Calculated properties

| Compound | Space group | System | Functional | Remark | Result | experiment |
|---|---|---|---|---|---|---|
| AuIr2Sc4 | R-3m, no. 166 | - | LDA | - | volume 18.2 Å³/atom | - |
| NbOI3 | C2/m, no. 12 | - | MACE-MPA-0+D3(BJ) (machine-learned potential) | - | volume 30.8 Å³/atom | - |
| ZrMgN2 | R-3m, no. 166 | - | DD-RSH-CAM | - | calculated band gap 2.32 eV | - |
| MoHf2SiC4 | P3m1, no. 156 | [1-100] axis strained uniaxially by +2.25% | PET-OMAD-S (machine-learned potential) | - | volume 13.6 Å³/atom | - |
| Al7PAs4Sb2 | R3m, no. 160 | using the Ga7PAs4Sb2 cell parameters | r2SCAN | - | mean distance to the nearest neighbour 2.462 Å; mean distance from the Al site to its 4 nearest neighbours 2.503 Å | - |
| Ag4CaSb2 | R-3m, no. 166 | - | r2SCAN | without LO-TO splitting | highest zone-center phonon 161 cm-1 | - |
| SnTi2 | P63/mmc, no. 194 | -1.5% (0001) biaxial strain | PBEsol | - | volume 17.3 Å³/atom | unstrained SnTi2 (P63/mmc): volume 17.81 Å³/atom (diffraction) |
| GaInSeTe | P3m1, no. 156 | - | MACE-MPA-0+D3(BJ) (machine-learned potential) | without LO-TO splitting | highest zone-center phonon 243 cm-1 | - |
| Ni3FePdCr | R3m, no. 160 | - | AM05 | not the ground state; doubtful: it includes the strain energy of another functional's geometry | formation energy 0.16 eV/atom | - |
| Sc2SbBi | P63/mmc, no. 194 | +0.5% (0001) biaxial strain | HSE06 | - | calculated band gap 0.00 eV | - |
| LiNO3 | R-3c | - | RPA@r2SCAN | - | formation energy -0.95 eV/atom | formation enthalpy -482.9 kJ/mol, or -1.001 eV/atom (298.15 K, National Bureau of Standards evaluation of thermochemical measurements) |
| PtAg3 | Pm-3m | +1% biaxial strain in the (111) plane | PBEsol | without LO-TO splitting | highest zone-center phonon 185 cm-1 | - |